Sn6O (space group P-31c) by r²SCAN+rVV10 => formation energy -0.09 eV per atom
CuZr2 (space group C2/m), -1.2% biaxial strain in the (010) plane by GGA-PBEsol => volume 18.6 Å³ per atom [observed: unstrained CuZr2 (I4/mmm): volume 19.33 Å³/atom (diffraction)]
α-hexaboron monoxide, under uniaxial strain of -1.5% in the [0001] direction by r²SCAN (remark: doubtful) => hole mass (harmonic mean over directions) 0.495 m_e
InLiCs₂Cl₆ (space group R-3m) by HSE => computed band gap 4.91 eV
wurtzite lithium fluoride, +2% biaxial strain parallel to (0001), zero out-of-plane strain by GGA-PBEsol => mean distance to the nearest neighbour 1.893 Å, shortest distance from Li to its first shell of neighbours 1.893 Å, longest distance from Li to its first shell of neighbours 1.897 Å
Hg₃SnSe₃Te (space group P4mm) by rev-vdW-DF2 => density 8.713 g/cm³, mean distance to the nearest neighbour 2.855 Å, lattice constant a 4.163 Å, lattice constant c 11.93 Å, mean distance from the Hg site to its 3 nearest neighbours 2.920 Å
ZnNb (space group P4/mmm) by GGA-PBEsol => resistivity times mean free path, ρλ (mean over directions) 9.601 10⁻¹⁶ Ω m², resistivity times mean free path, ρλ (in the basal plane) 7.552 10⁻¹⁶ Ω m², resistivity times mean free path, ρλ (along c) 20.99 10⁻¹⁶ Ω m², Poisson's ratio (Hill average) 0.310, longitudinal speed of sound in a polycrystal 5.489 km/s, transverse speed of sound in a polycrystal 2.882 km/s
Ga2SeS (space group R3m), +3.38% shear strain between [1-100] and [0001] by LDA (VWN) => hole mass (harmonic mean over directions) 0.264 m_e